Simulation summary

- BaAuO2 in C2/m: r²SCAN calculated VBM–CBM gap 0.0 eV
- SrSn5 in P6/mmm: LDA minimum optical phonon frequency ω_min at the Γ point (imaginary modes negative) 39.26 cm^-1
- Al2B3N5 in I-4m2, at 2 GPa: r²SCAN a-axis lattice constant 2.736 angstrom, c-axis length 20.04 angstrom, mass density 3.462 g cm⁻³, avg. NN distance rNN 1.678 angstrom
- Cs5AgCl4 in I4/mmm, -0.8% uniaxial strain along [001]: PET-MAD-S 1.6 (machine-learned potential) cell volume per atom 44 Å^3/atom
- Zr3C in R-3c: r²SCAN mass density 6.219 g cm⁻³, avg. NN distance rNN 2.307 angstrom, a-axis lattice constant 5.744 angstrom, c-axis length 16.02 angstrom, avg. NN distance at the C site (6 neighbors) 2.307 angstrom
- Sc2Zn in I4/mmm: OFR2 cell volume per atom 20 Å^3/atom
- In3AlSe6 in R3, under biaxial strain of -0.75% in the (0001) plane: HSE06 calculated lowest direct band-gap energy E_dir 0.694 eV
- Cu5In in C2/m: PET-OMat-S (machine-learned potential) (remark: without LO-TO splitting) maximum zone-center phonon frequency (no LO-TO splitting) 227 cm^-1
- V4MgC2Sb in P-6m2: HISS+SOC DOS near EF (about ±0.2 eV) 0.444 states/eV per atom
- SrMgAl3 in I-4m2: SevenNet-0 (machine-learned potential) cell volume per atom 24 Å^3/atom
- CuAlGaS3Br in Cm, +4.5% [001]/[010] shear strain: r²SCAN (remark: without LO-TO splitting) maximum zone-center phonon frequency (no LO-TO splitting) 456 cm^-1
- NbWV2Ge2 in P4mm: LDA DOS near EF (about ±0.2 eV) 0.713 states/eV per atom
- InNiBi in F-43m: TM cell volume per atom 21 Å^3/atom
- BaAsH in R3m: GGA-PBEsol Debye temperature from elastic constants 219.5 K
- TaRuNiCu in Pmmm, -2.4% (001) biaxial strain, out-of-plane dimension fixed: GGA-PBEsol minimum optical phonon frequency ω_min at the Γ point (imaginary modes negative) 153.5 cm^-1
- LiYS2 in I41/amd, under biaxial strain of +0.8% in the (001) plane: LDA cell volume per atom 19 Å^3/atom
- silver (Ag), uniaxially strained by +1% along [110]: SCC-DFTB (tight binding) cell volume per atom 19 Å^3/atom; vs experiment: unstrained Ag (Fm-3m): volume 16.87 Å³/atom (diffraction)
- Cs2Al2SeS3 in Pm: r²SCAN static dielectric constant 7
- Ti4PdPt3Ge4 in P-43m: DD-r²SCANH calculated VBM–CBM gap 1.3 eV
- double perovskite Ba2ScTaO6 in Fm-3m: HSE06 calculated VBM–CBM gap 4.6 eV; vs experiment: band gap 4.66 eV (powder, diffuse reflectance)
- Al3Si in Pm-3m, same cell size and shape as Al3Ge: GGA-PBEsol (remark: doubtful) DOS near EF (about ±0.2 eV) 0.456 states/eV per atom, average electron speed at the Fermi level 9.861 10⁵ m/s
- CsICl2 in P63/mmc: r²SCAN mass density 2.567 g cm⁻³, avg. NN distance rNN 2.808 angstrom, a-axis lattice constant 5.747 angstrom, c-axis length 14.96 angstrom, avg. NN distance at the Cs site (6 neighbors) 3.518 angstrom; vs experiment: CsICl2 (R-3m): density 3.86 g/cm³
- Sr3S2Se in P-3m1: r²SCAN cell volume per atom 29 Å^3/atom
- RbReCl6 in R-3, +1% (10-10) biaxial strain, out-of-plane dimension fixed: GGA-PBEsol (remark: without LO-TO splitting) maximum zone-center phonon frequency (no LO-TO splitting) 372 cm^-1
- B3GaAs4 in P3m1, same cell size and shape as B3GaP4: HSE06 calculated VBM–CBM gap 0.0 eV
- CdSnSiO5 in C2/c, at 8 GPa: HSE06+BSE BSE refractive index at 589 nm 1.879
- Zn2Cu3Ge in R-3m, same cell size and shape as Mg2Cu3Ge: SG4 DOS near EF (about ±0.2 eV) 0.290 states/eV per atom
- NbPt2 in Immm, +3% uniaxial strain along [010], other dimensions held: HSE06 (remark: without LO-TO splitting) maximum zone-center phonon frequency (no LO-TO splitting) 180 cm^-1
- CsZnTlF4 in I4mm, uniaxially strained by +1% along [001]: r²SCAN (remark: without LO-TO splitting) maximum zone-center phonon frequency (no LO-TO splitting) 399 cm^-1
- Rh4S3OCl4 in P3m1: GW (G0W0 from r²SCAN) calculated lowest direct band-gap energy E_dir 1.905 eV
- Zr3TaV4Ge4 in I4mm: LDA (remark: doubtful: it includes the strain energy of another functional's geometry) heat of formation -0.6 eV per atom
- magnesium tantalate (MgTa2O6) in Imm2: MACE-MPA-0 (machine-learned potential) bulk modulus 166 GPa; vs experiment: MgTa2O6 (P42/mnm): bulk modulus 205.8 GPa (powder, high-pressure synchrotron X-ray diffraction)